zircon-type ThGeO4
functional: DFT-r2SCAN
electronic permittivity by r2SCAN: 3.72

PtLi (#187)
functional: r2SCAN+rVV10
volume: 13.4 Å³ per atom
measured: volume = 13.62 Å³/atom (diffraction)

Zn4TeS3 (Pmn21)
functional: HSEsol
volume: 21.2 Å³ per atom

KInTe2 (I4/mcm)
functional: r2SCAN+rVV10
hole mass in the lightest direction: 0.56 mₑ
hole mass in the heaviest direction: 1.23 mₑ
density-of-states mass of the holes: 1.91 mₑ
holes' distance to the next band at their edge: 0.39 eV
holes' least distance to the next band, among the states near their edge: 0.09 eV
distance from the holes' edge to the other spin's: 0.00 eV